Computed values

Compound  Symmetry  Case  Method  Remark  Result  observed
D019 WCo3  P63/mmc  +1.5% biaxial strain in the (10-10) plane  DFT-r2SCAN  -  lattice constant c 4.171 Å; density 12.92 g/cm³; mean distance to the nearest neighbour 2.479 Å; shortest distance from W to its first shell of neighbours 2.516 Å; longest distance from W to its first shell of neighbours 2.565 Å; strain normal to the (10-10) plane -0.972 %  unstrained WCo3 (P63/mmc): a = 5.12, c = 4.116 Å (quoted from experiment)
RuInTlH6  P312  -  DFT-PBEsol  doubtful  lattice constant c 5.824 Å; mean distance from the Tl site to its 6 nearest neighbours 2.387 Å  -
Ag2CuCoSr4N2  I4/mmm  -  DFT-r2SCAN  doubtful: two programs disagree under PBEsol  lattice constant c 7.350 Å  -
Zn3AuLa  I4mm  -  DFT-r2SCAN  doubtful: two programs disagree under PBEsol  lattice constant c 11.06 Å  -
rhombohedral NbKO3  R3m  +0.5% strain applied along the [1-100] axis  DFT-r2SCAN  doubtful: the cells may differ in a second way, such as a distortion that only some of them made, so their differences needn't come from the stated change  lattice constant c 6.959 Å; shortest distance from Nb to its first shell of neighbours 1.888 Å; longest distance from Nb to its first shell of neighbours 2.152 Å; mean transverse strain -0.210 %  -
Fe2AlSi  P4/mmm  -1.2% biaxial strain in the (100) plane  DFT-r2SCAN  -  lattice constant c 5.518 Å; density 6.526 g/cm³; mean distance to the nearest neighbour 2.375 Å; shortest distance from Al to its first shell of neighbours 2.446 Å; longest distance from Al to its first shell of neighbours 2.803 Å; strain normal to the (100) plane 0.959 %  -
SnC2N2Se2  P-1  -  r²SCAN+rVV10  doubtful: two programs disagree under rVV10  lattice constant c 10.40 Å  -
MgGeP2  P-4m2  -1% strain applied along the [100] axis  DFT-r2SCAN  -  lattice constant c 5.943 Å; density 3.031 g/cm³; mean distance to the nearest neighbour 2.387 Å; shortest distance from Mg to its first shell of neighbours 2.493 Å; longest distance from Mg to its first shell of neighbours 2.497 Å; mean transverse strain 0.197 %  unstrained MgGeP2 (sphalerite, F-43m): density 2.92 g/cm³ (298 K, X-ray)
TiCdCu2S4  I-42m  -1% strain applied along the [100] axis  DFT-r2SCAN  -  lattice constant c 10.64 Å; density 4.304 g/cm³; mean distance to the nearest neighbour 2.324 Å; shortest distance from Ti to its first shell of neighbours 2.291 Å; longest distance from Ti to its first shell of neighbours 2.291 Å; mean transverse strain 0.423 %  -
delafossite AlAgO2  R-3m  -0.75% strain applied along the [1-100] axis  DFT-r2SCAN  -  lattice constant c 18.39 Å; density 6.328 g/cm³; mean distance to the nearest neighbour 1.957 Å; shortest distance from O to its first shell of neighbours 1.907 Å; longest distance from O to its first shell of neighbours 2.110 Å; mean transverse strain 0.137 %  unstrained AlAgO2 (3-layer polytype, R-3m): a = 2.887, c = 18.316 Å (powder XRD)
Mg2Be2Se3Te  R3m  -1% strain applied along the [1-100] axis  DFT-r2SCAN  -  lattice constant c 40.38 Å; density 3.883 g/cm³; mean distance to the nearest neighbour 2.370 Å; shortest distance from Te to its first shell of neighbours 2.669 Å; longest distance from Te to its first shell of neighbours 2.743 Å; mean transverse strain 0.265 %  -
SeO2  Ama2  -  DFT-PBEsol  doubtful  lattice constant c 4.815 Å  -
GaBP2  R3m  +3% strain applied along the [1-100] axis  r²SCAN+D3(BJ)  -  lattice constant c 17.48 Å; density 3.715 g/cm³; mean distance to the nearest neighbour 2.070 Å; shortest distance from P to its first shell of neighbours 1.954 Å; longest distance from P to its first shell of neighbours 2.328 Å; mean transverse strain -0.484 %  -
CuAg2AsTe4  I-4  (110) in-plane biaxial strain of +2%  DFT-r2SCAN  -  lattice constant c 12.13 Å; density 5.918 g/cm³; mean distance to the nearest neighbour 2.630 Å; shortest distance from As to its first shell of neighbours 2.667 Å; longest distance from As to its first shell of neighbours 2.685 Å; strain normal to the (110) plane -1.887 %  -
Na2HgO2  I4/mmm  -1.5% uniaxial strain along [100]  DFT-PBEsol  -  lattice constant c 13.37 Å; density 6.058 g/cm³; mean distance to the nearest neighbour 2.130 Å; shortest distance from Na to its first shell of neighbours 2.340 Å; longest distance from Na to its first shell of neighbours 2.418 Å; mean transverse strain 0.248 %  unstrained Na2HgO2 (I4/mmm): a = 3.42, c = 13.32 Å (diffraction)
CuF3  P6322  (10-10) in-plane biaxial strain of -3%  DFT-r2SCAN  -  lattice constant c 4.320 Å; density 4.861 g/cm³; mean distance to the nearest neighbour 1.857 Å; shortest distance from F to its first shell of neighbours 1.850 Å; longest distance from F to its first shell of neighbours 1.885 Å; strain normal to the (10-10) plane 3.104 %  -
WC-type ZrS  P-6m2  +1% biaxial strain in the (10-10) plane  DFT-r2SCAN  -  lattice constant c 3.497 Å; density 5.652 g/cm³; mean distance to the nearest neighbour 2.647 Å; shortest distance from S to its first shell of neighbours 2.647 Å; longest distance from S to its first shell of neighbours 2.658 Å; strain normal to the (10-10) plane -0.820 %  unstrained ZrS (P-6m2): a = 3.446, c = 3.445 Å (powder)
Rb2ZrCl6  R-3  +3.6% biaxial strain in the (11-20) plane  r²SCAN+D3(BJ)  -  lattice constant c 18.10 Å; density 2.918 g/cm³; mean distance to the nearest neighbour 2.698 Å; shortest distance from Zr to its first shell of neighbours 2.471 Å; longest distance from Zr to its first shell of neighbours 2.482 Å; strain normal to the (11-20) plane -1.937 %  unstrained Rb2ZrCl6 (Fm-3m): density 2.94 g/cm³ (298 K)
β-cristobalite SiO2  I-42d  +3% strain applied along the [100] axis  DFT-HSE06  -  lattice constant c 7.275 Å; density 2.069 g/cm³; mean distance to the nearest neighbour 1.608 Å; shortest distance from O to its first shell of neighbours 1.607 Å; longest distance from O to its first shell of neighbours 1.611 Å  unstrained SiO2 (phase not stated): density 2.65 g/cm³ (crystalline); unstrained SiO2 (β-cristobalite, I-42d): a = 5.07, c = 7.17 Å
ZnMgSSe  R3m  (10-10) in-plane biaxial strain of -2.4%  DFT-r2SCAN  -  lattice constant c 19.13 Å; density 3.769 g/cm³; mean distance to the nearest neighbour 2.373 Å; shortest distance from Zn to its first shell of neighbours 2.316 Å; longest distance from Zn to its first shell of neighbours 2.455 Å; strain normal to the (10-10) plane 2.182 %  -
GeO2  Ima2  +1% strain applied along the [100] axis  DFT-r2SCAN  -  lattice constant c 5.076 Å; density 3.027 g/cm³; mean transverse strain -0.705 %  unstrained GeO2 (phase not stated): density 4.228 g/cm³ (298 K)
Zn4BeS3Te2  R3m  (10-10) in-plane biaxial strain of +1%  DFT-HSE06  -  lattice constant c 49.45 Å; density 4.581 g/cm³; mean distance to the nearest neighbour 2.395 Å; shortest distance from Zn to its first shell of neighbours 2.338 Å; longest distance from Zn to its first shell of neighbours 2.628 Å; strain normal to the (10-10) plane -0.810 %  -
TiNiSi4  P4/mmm  -1.6% biaxial strain in the (100) plane  DFT-r2SCAN  -  lattice constant c 6.794 Å; density 4.248 g/cm³; mean distance to the nearest neighbour 2.367 Å; shortest distance from Ni to its first shell of neighbours 2.315 Å; longest distance from Ni to its first shell of neighbours 2.327 Å; strain normal to the (100) plane 1.125 %  -
SnPbSSe  R3m  -  DFT-r2SCAN  doubtful  lattice constant c 20.77 Å; mean distance to the nearest neighbour 2.964 Å; shortest distance from S to its first shell of neighbours 2.932 Å; longest distance from S to its first shell of neighbours 2.989 Å  -
TaVMoRu  P4mm  +1.5% biaxial strain in the (100) plane  DFT-r2SCAN  -  lattice constant c 6.320 Å; density 11.59 g/cm³; mean distance to the nearest neighbour 2.680 Å; shortest distance from V to its first shell of neighbours 2.640 Å; longest distance from V to its first shell of neighbours 2.715 Å; strain normal to the (100) plane -0.926 %  -
Pb2AuNi  P-3m1  (10-10) in-plane biaxial strain of -3.6%  DFT-r2SCAN  -  lattice constant c 5.115 Å; density 13.06 g/cm³; mean distance to the nearest neighbour 2.639 Å; shortest distance from Pb to its first shell of neighbours 2.719 Å; longest distance from Pb to its first shell of neighbours 2.938 Å; strain normal to the (10-10) plane 4.986 %  -
Au2AsPO8  C2  +2.4% strain applied along the [010] axis  DFT-r2SCAN  -  lattice constant c 7.771 Å; density 5.848 g/cm³  -
Zn2Hg2SeTe3  P3m1  -0.8% biaxial strain in the (10-10) plane  DFT-r2SCAN  -  lattice constant c 14.44 Å; density 6.809 g/cm³; mean distance to the nearest neighbour 2.652 Å; shortest distance from Zn to its first shell of neighbours 2.637 Å; longest distance from Zn to its first shell of neighbours 2.682 Å; strain normal to the (10-10) plane 0.810 %  -
InPt2MgBa  F222  -  DFT-PBEsol  -  lattice constant c 11.94 Å; density 9.699 g/cm³; mean distance to the nearest neighbour 2.841 Å; mean distance from Mg to its 4 nearest neighbours 2.735 Å  -
trigonal Se  P3121  (0001) in-plane biaxial strain of -2%  r²SCAN+D3(BJ)  doubtful: two programs disagree under rev-vdW-DF2  lattice constant c 5.069 Å; mean distance to the nearest neighbour 2.391 Å; shortest distance from Se to its first shell of neighbours 2.391 Å; longest distance from Se to its first shell of neighbours 2.391 Å  unstrained Se (trigonal A8, P3121): a = 4.364, c = 4.959 Å (298 K)
Zn2Pd2La4BC  I4/mmm  +1.2% strain applied along the [100] axis  DFT-r2SCAN  -  lattice constant c 8.055 Å; density 6.536 g/cm³; mean distance to the nearest neighbour 2.492 Å; shortest distance from B to its first shell of neighbours 1.940 Å; longest distance from B to its first shell of neighbours 1.940 Å; mean transverse strain -0.432 %  -
stannite-type CdCu2SiTe4  -  -3% strain applied along the [100] axis  DFT-HSE06  -  lattice constant c 12.04 Å; density 5.757 g/cm³; mean distance to the nearest neighbour 2.586 Å; shortest distance from Cu to its first shell of neighbours 2.589 Å; longest distance from Cu to its first shell of neighbours 2.592 Å; mean transverse strain 1.146 %  unstrained CdCu2SiTe4 (tetragonal, I-42m): c = 11.802 Å, density 5.8811 g/cm³ (calculated from X-ray cell)